Calculated properties

GFN1-xTB (tight binding) gives graphite (C) (P63/mmc) (-1.5% uniaxial strain along [11-20]) an atomic volume of 8.4 Å³/atom. Experiment gives unstrained C (P63/mmc) a volume of 8.82 Å³/atom (diffraction).